DFT results

crystal & space group & theory & remark & highest zone-center phonon frequency [cm-1] & measured \\
\hline
rhombohedral InFeF$_6$ & R$\bar{3}$ & r2SCAN+U & without LO-TO splitting & 614 & - \\
orthorhombic TaRb$_3$S$_4$ & Pnma & r2SCAN+rVV10 & without LO-TO splitting & 447 & - \\
clinoenstatite-type MgGeO$_3$ & - & r²SCAN & without LO-TO splitting & 858 & highest zone-centre phonon = 859 cm⁻¹ (powder, micro-Raman spectroscopy) \\
chalcopyrite SnCdP$_2$ & - & r2SCAN+rVV10 & without LO-TO splitting & 350 & - \\
hexagonal BaMnCO$_3$F$_2$ & P6$_3$/m & r2SCAN+U & without LO-TO splitting & 1464 & - \\
monoclinic Cr$_5$NaSe$_8$ & C2/m & r²SCAN & has imaginary modes; without LO-TO splitting & 306 & - \\
Sr2FeSbO6 & C2/m & r2SCAN+U & without LO-TO splitting & 763 & - \\
tetragonal CeOCl & P4/nmm & r2SCAN+U & without LO-TO splitting & 468 & - \\
La2WO6 & Pmn21 & r²SCAN & without LO-TO splitting & 887 & - \\
tetragonal FeGeAsO & P4/nmm & r2SCAN+rVV10 & has imaginary modes; without LO-TO splitting & 468 & - \\
cubic Al$_5$La$_3$S$_{12}$ & Ia$\bar{3}$d & r²SCAN & without LO-TO splitting & 492 & - \\
tetragonal AlHf$_2$ & I4/mcm & r²SCAN & without LO-TO splitting & 418 & - \\
Ba2GeSi3O10 & P21 & r²SCAN & without LO-TO splitting & 1142 & - \\
monoclinic BaSi$_7$N$_{10}$ & Pc & r²SCAN & without LO-TO splitting & 1202 & - \\
rhombohedral As$_2$Se$_2$S & R3m & r2SCAN+rVV10 & has imaginary modes; without LO-TO splitting & 297 & - \\
CuAlSeS & I212121 & r²SCAN & without LO-TO splitting & 418 & - \\
O3-VNaS$_2$ & - & r2SCAN+U & without LO-TO splitting & 339 & - \\
monoclinic GaCsS$_3$ & P2$_1$/c & r2SCAN+rVV10 & without LO-TO splitting & 490 & - \\
trigonal RhSrTeO$_6$ & P$\bar{3}$1c & r²SCAN & without LO-TO splitting & 692 & - \\
hexagonal PbTe & P6$_3$/mmc & r2SCAN+rVV10 & without LO-TO splitting & 110 & PbTe (rocksalt, Fm-3m): highest zone-centre phonon = 31.46 cm⁻¹ (296 K, inelastic neutron scattering) \\
tetragonal TaSmNaKO$_5$ & P4/nmm & r²SCAN & without LO-TO splitting & 821 & - \\
ZnPtSbO6 & P-31c & r²SCAN & without LO-TO splitting & 656 & - \\
monoclinic C$_6$H$_{10}$S & C2/c & r2SCAN+rVV10 & without LO-TO splitting & 3206 & - \\
Sr2CoPtO6 & P-1 & r2SCAN+U & has imaginary modes; without LO-TO splitting & 709 & - \\
orthorhombic CoCuF$_4$ & Cmmm & r2SCAN+U & has imaginary modes; without LO-TO splitting & 530 & - \\
Cs2ZnOs(CN)6 & Fm-3m & r²SCAN & has imaginary modes; without LO-TO splitting & 2212 & - \\
triclinic Al$_2$Fe$_3$Si$_3$ & P$\bar{1}$ & r²SCAN & without LO-TO splitting & 601 & - \\
monoclinic SrFe(AsO$_{4}$)$_{2}$ & C2/m, monoclinic & r2SCAN+U & has imaginary modes; without LO-TO splitting & 902 & - \\
CdZn7Se8 & F-43m & r²SCAN & without LO-TO splitting & 214 & - \\
InNaSi$_2$O$_6$ pyroxene & - & r²SCAN & without LO-TO splitting & 1045 & - \\
orthorhombic Sc$_2$Ba$_2$O$_5$ & Pnma & r²SCAN & without LO-TO splitting & 720 & - \\
double perovskite IrZnLa$_2$O$_6$ & - & r²SCAN & without LO-TO splitting & 666 & - \\